Simulation summary

Crystal, Space group, Theory, Remark, Result, expt.
BaO2, Cmcm, PBEsol, without LO-TO splitting, ω_max(Γ) 892 1/cm, "BaO2 (I4/mmm): highest zone-centre phonon = 843 cm⁻¹ (powder, Raman)"
rock-salt hafnium nitride, Fm-3m, vdW-DF2, -, computed band gap E_g 0.00 eV, "band gap = 0 eV (a metal, no gap)"